Crystal & Symmetry & Case & Functional & Remark & Result & expt. \\
\hline
MoWS$_4$ & P$\bar{6}$m2 & +1% biaxial strain in the (0001) plane, other dimensions held & HSE06 & - & theoretical smallest direct gap 1.870 eV & unstrained Mo0.5W0.5S2 (alloy, 2H, P63/mmc): smallest direct gap = 1.94 eV (80 K, reflectance spectroscopy) \\
Ag$_2$I$_3$ & R$\bar{3}$c & on the lattice of Ag2Br3 & PBEsol & - & theoretical band gap 0.00 eV & - \\
SnPtS$_4$ & P2/m & +1% biaxial strain in the (100) plane, other dimensions held & GW (G0W0@PBE) & - & theoretical band gap 1.37 eV & - \\
L12 CuNi$_3$ & - & at 4 GPa & MACE-MPA-0 (machine-learned potential) & - & lowest optical phonon at the zone centre (negative if imaginary) 185.0 cm⁻¹ & - \\
NaHgP & P4/nmm & - & revPBE & doubtful & density of states within about 0.2 eV of the Fermi level 0.035 states/eV per atom & - \\
Sc$_2$YAlO$_6$ & R3 & - & MACE-MPA-0+D3(BJ) (machine-learned potential) & without LO-TO splitting & top optical phonon 649 cm⁻¹ & - \\
SnGeSSe & Pmn2$_1$ & - & rev-vdW-DF2 & - & theoretical smallest direct gap 1.080 eV & - \\
MgZnSiGeO$_6$ & R3 & - & r²SCAN & - & mean electron mass 0.34 electron masses & - \\
CoNiCu2 & Pmm2 & - & WC & - & density of states within about 0.2 eV of the Fermi level 0.908 states/eV per atom; spin polarisation near the Fermi level -54.48 %; largest spin moment on one atom 1.701 μB & - \\
HgZnSSe & R3m & +2% biaxial strain in the (0001) plane, other dimensions held & PBEsol & - & mean distance to the nearest neighbour 2.460 Å; shortest distance from Zn to its first shell of neighbours 2.325 Å; longest distance from Zn to its first shell of neighbours 2.503 Å & - \\
MnFe$_3$B$_4$ & Pm & - & MACE-MPA-0 (machine-learned potential) & - & bulk modulus 221 GPa & - \\
InAlN2 & P3m1 & +1.5% biaxial strain in the (0001) plane, other dimensions held & PBE & - & mean electron mass 0.13 electron masses & - \\
AuNi & P4/nmm & - & PBEsol & - & density of states within about 0.2 eV of the Fermi level 1.056 states/eV per atom; mean Fermi velocity 2.733 10⁵ m/s; spin polarisation near the Fermi level -60.39 %; largest spin moment on one atom 0.460 μB & - \\
Bi$_5$SbSeTe$_8$ & - & atomically thin sheet, -1% biaxial strain in its plane & r²SCAN & - & hole mass (harmonic mean over directions) 0.663 m_e; energy relative to the unstrained cell 1.691 meV/atom; mean in-plane stress, positive in tension -0.810 N/m & - \\
InGaAsSb & Ima2 & - & PET-OMAD-S (machine-learned potential) & - & energy relative to the Pmm2 order 2.391 meV/atom & - \\
alpha-lithium gallate & - & +2.4% uniaxial strain along [11-20], other dimensions held & PBE0@PBE & - & theoretical band gap 6.15 eV & unstrained LiGaO2 (Pna21): band gap = 5.2 eV \\
C15 CaPd$_2$ & Fd$\bar{3}$m & - & r2SCAN+rVV10 & - & theoretical band gap 0.00 eV & - \\
CsNaCd$_8$Bi$_6$ & Pmmm & +0.75% biaxial strain in the (001) plane & PBE & - & lattice constant a 4.945 Å; lattice constant b 9.854 Å; lattice constant c 11.06 Å; density 7.111 g/cm³; mean distance to the nearest neighbour 3.145 Å; shortest distance from Cs to its first shell of neighbours 4.013 Å & - \\
Ti$_2$Ru$_3$RhAl$_2$ & P4/mmm & - & SCAN & - & density of states within about 0.2 eV of the Fermi level 0.297 states/eV per atom & - \\
MgCdSSe & R3m & - & PET-OMAD-S (machine-learned potential) & - & energy of formation -0.92 eV per atom & - \\
MnVSb$_2$ & P$\bar{3}$m1 & - & LDA & - & net moment 1.01 μB per atom & - \\
TaNbVN3 & P-6m2 & P-6m2 order with 14% unlike pairs & PBE & - & energy of formation -1.12 eV per atom & - \\
InAl$_2$P$_3$ & P3m1 & - & PBEsol & - & elastic constant C33 152.1 GPa; elastic constant C44 35.34 GPa; Poisson's ratio (Hill average) 0.282; Vickers hardness (empirical estimate) 6.098 GPa; longitudinal speed of sound in a polycrystal 6.362 km/s; transverse speed of sound in a polycrystal 3.504 km/s & - \\
InAlO3 & C2/m & +4.5% uniaxial strain along [001] & PBEsol & - & longest distance from Al to its first shell of neighbours 1.825 Å; mean transverse strain -1.387 % & - \\
Ga3AlN4 & P3m1 & - & GW (G0W0@PBE) & - & theoretical band gap 3.61 eV & Al0.25Ga0.75N (alloy): optical gap = 4.2 eV (film, nanostructure, 10 K, approximate absorption edge, waveguide layer in GaN quantum dot heterostructure, photoluminescence excitation) \\
Hf5P5O2 & C2/m & - & AM05 & - & volume 16.1 Å³ per atom & - \\
Sr2CaO3 & P-3m1 & +1.2% biaxial strain in the (0001) plane & PBE & - & energy relative to the unstrained cell 2.516 meV/atom; mean in-plane stress, positive in tension 2.175 GPa & - \\
vanadium(III) oxychloride & Pmmn & -2.4% biaxial strain in the (001) plane & HSE06 & - & net moment 0.67 μB per atom & - \\
Ba$_2$OsAlS$_6$ & Fm$\bar{3}$m & - & MACE-MPA-0 (machine-learned potential) & - & energy of formation -0.95 eV per atom & - \\
cubic CoSe2 & Pa-3 & +1% uniaxial strain along [111] & PET-MAD-S 1.6 (machine-learned potential) & - & volume 16.4 Å³ per atom & unstrained CoSe2 (Pa-3): volume = 16.76 Å³/atom (diffraction) \\
Sn$_3$GeO$_8$ & I$\bar{4}$2m & +2.4% biaxial strain in the (001) plane, other dimensions held & PBEsol & - & energy relative to the unstrained cell 19.05 meV/atom; mean in-plane stress, positive in tension 11.03 GPa & - \\
Mn$_3$Ni$_2$AgP$_3$ & Amm2 & +0.8% biaxial strain in the (001) plane & RPBE & - & net moment 0.76 μB per atom & - \\